| crystal | space group | system | functional | remark | calculated band gap [eV] | experimental value |
|---|---|---|---|---|---|---|
| Cs2PtH3F3 | Fmm2 | - | r²SCAN | - | 3.02 | - |
| HfTi2 | C2/m | (100) surface, 7.3 Å film | PBEsol | - | 0.00 | - |
| WMoGeSi3 | Amm2 | (010) surface, 6.8 Å film | LDA | - | 0.00 | - |
| wurtzite-derived MgGeN2 | - | - | PBE0@PBE | - | 4.76 | MgGeN2 (Pna21): band gap = 4.28 eV (film, optical transmittance) |
| SnHf3O8 | Immm | - | r²SCAN | - | 3.41 | - |
| GeSb2Se2Te2 | R3m | sheet, 2 layers | r2SCAN+rVV10 | doubtful: the gap is so narrow that the bands may be crossed or inverted | 0.09 | - |
| GeSi5(11-20) surface | P3m1 | 7.8 Å film, hydrogen-capped | PW91 | - | 1.25 | - |
| NiNbO4(001) surface | P2/c | 5.0 Å film | HSE06 | - | 2.09 | - |